[DFT (r2SCAN)] Sc2Bi2N (space group P-3m1): formation energy from the elements = -1.08 eV per atom
[DFT (r2SCAN)] Sn4SbTe2 (space group R3m): K0 = 29 GPa
[GW (G₀W₀@r2SCAN)] CaN2Sn (space group R-3m), start: r²SCAN: calculated Eg = 2.95 eV [expt.: band gap 2.3 eV (UV-vis diffuse reflectance)]
[DFT (PBEsol)] Cu2SSe (space group I-42d): K0 = 90 GPa
[r2SCAN+U] CsMoO8S2 (space group P-3): crystal density = 3.66 g/cm^3, E_hull (compound itself excluded from the hull) = -77 meV/atom
[hybrid DFT (HSE06)] spinel Hf3N4: calculated Eg = 1.93 eV [expt.: Hf3N4 (I-43d): band gap 2.05 eV (soft X-ray absorption and emission spectroscopy)]
[DFT (r2SCAN)] As2Ba2HgNa2RaS2 (space group P-3m1): net magnetization = 0.00 Bohr magnetons per atom
[DFT (r2SCAN)] TaW2B2 (space group P4/mbm), (211) surface: vacuum work function = 4.33 eV
[DFT (r2SCAN)] C2Hf2KO2Zr (space group R-3m): crystal density = 8.38 g/cm^3, E_hull (compound itself excluded from the hull) = 21 meV/atom, atomization energy per atom = 6.97 eV per atom, Fermi-level density of states = 0.11 per eV per atom
[DFT (r2SCAN)] Co2NiPt3 (space group Cmmm): net magnetization = 1.04 Bohr magnetons per atom
[DFT (PBEsol)] As4C6Hf9 (space group P-3m1): net magnetization = 0.00 Bohr magnetons per atom
[DFT (r2SCAN)] AlBa2Rh2 (space group Immm): net magnetization = 0.00 Bohr magnetons per atom
[r2SCAN+rVV10] PtHgCd2 (space group Fm-3m): mean atomic volume = 18.6 Å³ per atom
[DFT (r2SCAN)] O20Sn3Ta7 (space group C2/c): formation energy from the elements = -2.74 eV per atom
[DFT (r2SCAN)] As2CuRhY2 (space group Pmmn), (120) surface: vacuum work function = 3.69 eV
[DFT (r2SCAN)] Na2SrV4O12 (space group P4/nbm), neutral Sr vacancy: change in net magnetic moment per vacancy = 1.98 μ_B